In experiments on HfNCl (R-3m), the smallest direct gap is 4.0 eV (powder, optical spectroscopy). When HfNCl in Pmmn is calculated with LDA, the calculated minimum vertical band gap is 2.022 eV.
We ran mBEEF on WZnAl2 in I-4m2 and found that its atomic volume is 14.3 A^3/atom.